Calculated properties

Formula; Space group; Theory; Remark; Result; experiment
LiSrAl3N4 (strontium lithium nitridoaluminate); P-1; vdW-DF2; -; "cell parameter a 5.949 Å; cell parameter along the b axis 7.605 Å; lattice constant c 10.082 Å; interaxial angle alpha 83.88 °; β angle 76.94 °; interaxial angle gamma 79.67 °"; -
KTP-type rubidium titanyl arsenate; -; r²SCAN; -; "cell parameter a 13.274 Å; cell parameter along the b axis 6.700 Å; lattice constant c 10.761 Å"; a = 13.218, b = 6.65, c = 10.761 Å (10 K, diffraction, on the paper's own axes)
inverse spinel magnesium ferrite; Imma; LAK; -; "cell parameter a 5.937 Å; cell parameter along the b axis 5.956 Å; lattice constant c 8.383 Å"; -
rhombohedral bismuth telluride; -; rVV10; -; "cell parameter a 4.497 Å; lattice constant c 31.372 Å"; a = 4.383, c = 30.487 Å (293 K, maximum-melting composition, slightly Bi-rich)
LaRh; Cmcm; revTPSS; -; "cell parameter a 3.942 Å; cell parameter along the b axis 11.166 Å; lattice constant c 4.178 Å"; -
Re2O7 (rhenium(VII) oxide); P2_12_12_1; BLYP; it relaxed far from the starting structure; "cell parameter a 5.744 Å; cell parameter along the b axis 13.501 Å; lattice constant c 25.308 Å"; a = 5.448, b = 12.508, c = 15.196 Å (diffraction, on the paper's own axes)
Pb5S2I6; C2/m; HSE06; -; "cell parameter a 14.964 Å; cell parameter along the b axis 4.487 Å; lattice constant c 14.933 Å; β angle 98.81 °"; a = 14.338, b = 4.437, c = 14.552 Å (single crystal, single-crystal X-ray diffraction, on the paper's own axes)
CsBi3Se5; Pnma; HSE06; -; "cell parameter a 23.117 Å; cell parameter along the b axis 4.176 Å; lattice constant c 12.449 Å"; a = 22.74, b = 4.171, c = 12.472 Å (293 K, diffraction, on the paper's own axes)
Ta4AlC3; P6_3/mmc; PBEsol; -; "cell parameter a 3.111 Å; lattice constant c 24.066 Å"; a = 3.09, c = 23.7 Å (β)
alpha-Zn3P2; P42/nmc; r2SCAN+D4; -; "cell parameter a 7.995 Å; lattice constant c 11.284 Å"; a = 8.11, c = 11.47 Å (Zn3P2 type)
Y5Sn3; P6_3/mcm; r²SCAN; -; "cell parameter a 8.956 Å; lattice constant c 6.595 Å"; a = 8.902, c = 6.536 Å (hexagonal, hP16)
InAs (indium arsenide); -; optB88-vdW; -; cell parameter a 6.168 Å; a = 6.04 Å (zincblende, 293 K)
cubic titanium tetrabromide; -; PBEsol; -; cell parameter a 11.401 Å; a = 11.27 Å (D1_1 (SnI4 type), diffraction)
chalcopyrite silver aluminum sulfide; -; r²SCAN; -; "cell parameter a 5.732 Å; lattice constant c 10.340 Å"; a = 5.72, c = 10.13 Å (chalcopyrite)
ScAu2; I4/mmm; AM05; -; "cell parameter a 3.504 Å; lattice constant c 8.697 Å"; a = 3.508, c = 8.725 Å (MoSi2 type)
cassiterite (tin dioxide); -; r²SCAN; -; "cell parameter a 4.757 Å; lattice constant c 3.199 Å"; a = 4.737, c = 3.185 Å (tetragonal)
InAlP2; I-42d; PBE0; -; "cell parameter a 5.681 Å; lattice constant c 11.316 Å"; -
wolframite indium tantalate; -; BLYP; -; "cell parameter a 4.920 Å; cell parameter along the b axis 5.943 Å; lattice constant c 5.274 Å; β angle 91.35 °"; a = 4.826, b = 5.775, c = 5.155 Å (wolframite, powder XRD, on the paper's own axes)
defect stannite HgIn2Te4; -; SCAN; -; "cell parameter a 6.233 Å; lattice constant c 12.718 Å"; a = 6.186, c = 12.37 Å (defect stannite)
CdI2-type cobalt(II) bromide; -; BEEF-vdW; -; "cell parameter a 3.810 Å; lattice constant c 6.434 Å"; a = 3.69 Å
NaSmP2S6; P2_1/c; revPBE; -; "cell parameter a 12.388 Å; cell parameter along the b axis 7.493 Å; lattice constant c 11.353 Å; β angle 112.44 °"; -
Na2Ti2Sb2O; I4/mmm; optB88-vdW; -; "cell parameter a 4.140 Å; lattice constant c 16.599 Å"; a = 4.144, c = 16.561 Å (anti-K2NiF4 type)
SmCrO3; Pnma; r2SCAN+rVV10; -; "cell parameter a 5.505 Å; cell parameter along the b axis 7.617 Å; lattice constant c 5.330 Å"; a = 5.488, b = 7.626, c = 5.354 Å (powder, X-ray diffraction, on the paper's own axes)
Na2ZnGe2S6; Cc; HSEsol; -; "cell parameter a 7.283 Å; cell parameter along the b axis 12.293 Å; lattice constant c 11.433 Å; β angle 100.73 °"; -
K2FeGe3Se8; P2_1; HSE06+D3; D3 may have made this false; "cell parameter a 7.322 Å; cell parameter along the b axis 12.028 Å; lattice constant c 17.431 Å; β angle 97.52 °"; -
α-bismuth triborate; C2; r2SCANh; -; "cell parameter a 7.065 Å; cell parameter along the b axis 5.084 Å; lattice constant c 6.531 Å; β angle 105.33 °"; a = 7.12, b = 4.995, c = 6.508 Å (four-circle X-ray diffraction, on the paper's own axes)
CsTmCdTe3; Cmcm; r2SCAN+D3; -; "cell parameter a 4.456 Å; cell parameter along the b axis 16.802 Å; lattice constant c 11.694 Å"; a = 4.457, b = 16.824, c = 11.696 Å (293 K, diffraction, on the paper's own axes)
ZnWO4; P2/c; PBE0; -; "cell parameter a 4.695 Å; cell parameter along the b axis 5.747 Å; lattice constant c 4.908 Å; β angle 90.80 °"; a = 4.684, b = 5.71, c = 4.922 Å (monoclinic wolframite, powder, diffraction, on the paper's own axes)
marcasite-type ruthenium diantimonide; -; SCAN; -; "cell parameter a 5.943 Å; cell parameter along the b axis 6.674 Å; lattice constant c 3.203 Å"; a = 5.951, b = 6.674, c = 3.179 Å (X-ray diffraction, on the paper's own axes)
kyawthuite (BiSbO4); C2/c; B3LYP; -; "cell parameter a 12.184 Å; cell parameter along the b axis 4.948 Å; lattice constant c 5.653 Å; β angle 102.26 °"; b = 4.889 Å (powder XRD, on the paper's own axes)
Ni4B3; Pnma; r2SCAN-L; -; "cell parameter a 11.928 Å; cell parameter along the b axis 2.992 Å; lattice constant c 6.564 Å"; a = 11.954, b = 2.982, c = 6.568 Å (diffraction, on the paper's own axes)
CsSbS2; P21/c; r2SCAN+D4; -; "cell parameter a 7.680 Å; cell parameter along the b axis 9.834 Å; lattice constant c 7.108 Å; β angle 101.80 °"; a = 7.715, c = 7.059 Å (structure determination, on the paper's own axes)